Calculated properties

Experiment gives Na3Sb (P63/mmc) a formation enthalpy of -0.5117 eV/atom (298 K). Na3As-type Na₃Sb was studied in HSE06, corrected for spin-orbit coupling, where its formation energy equals -0.51 eV per atom. In the lab, NaBiO3 (R-3) shows a volume of 14.30 Å³/atom (diffraction). ilmenite NaBiO₃ was studied in rev-vdW-DF2, where its volume equals 14.7 Å³ per atom. Measurements on Mg2Si (Fm-3m) find a smallest direct gap of 2.1 eV (fluorite, Γ15 to Γ1 transition, from optical spectra). Within an optimally tuned hybrid, Mg2Si [Fm-3m] (on the r2SCAN structure) is found to have a computed least direct gap of 2.41 eV. TiP-type MoC was studied in r2SCAN+rVV10, where its volume equals 10.4 Å³ per atom. Ti₃AlC₂ MAX phase was studied in PBEsol, at 300 K with vibrations, on the crystal relaxed again in that, where its volume equals 12.5 Å³ per atom. Within r2SCAN+D4, CoPS3 [C2/m] is found to have a formation energy of -0.38 eV per atom. When Ti5Si3 (P63/mcm) is measured, the formation enthalpy is -579 kJ/mol (hexagonal). Within revTPSS, D88 Ti₅Si₃ is found to have a formation energy of -0.87 eV per atom. Measurements on LuFeO3 (Pnma) find a = 5.547, b = 7.565, c = 5.213 Å (diffraction, on the paper's own axes). orthorhombic LuFeO3 [Pnma] was studied in BEEF-vdW, where its lattice constant a equals 5.620 Å, its lattice constant b equals 7.690 Å and its lattice constant c equals 5.253 Å. Sr(N3)2 [Fddd] was studied in DFT-HSE06 (remark: of the electrons alone, at long wavelengths), where its refractive index equals 1.66 and its birefringence equals 0.359. Within vdW-DF3-opt2, LuFe2O4 [R-3m] is found to have a formation energy of -2.16 eV per atom. Experiment gives CsYHgSe3 (Cmcm) a band gap of 2.54 eV (orthorhombic, single crystal, (001) face, measured on (001) crystal face). CsYHgSe₃ (cesium yttrium mercury selenide) [#63] was studied in HSEsol, where its computed band gap equals 2.31 eV. Within RPBE, WB4 [P63/mmc] is found to have a lattice constant a of 2.971 Å and a lattice constant c of 11.042 Å. As measured, SnO2 (P42/mnm) has a bulk modulus of 203 GPa (polycrystal, ultrasonic). Within LAK, tetragonal rutile SnO₂ is found to have a bulk modulus of 201 GPa. In the lab, SiP2 (Pa-3) shows a = 5.681 Å (diffraction). Within AM05, pyrite-type SiP₂ [#205] is found to have a lattice constant a of 5.680 Å. columbite-type NiNb₂O₆ was studied in DFT-r2SCAN, where its cohesive energy equals 6.37 eV per atom. Within r2SCAN0, EuBiW₂O₉ (europium bismuth tungsten oxide) [#62] (on the r2SCAN structure) is found to have a computed band gap of 4.15 eV.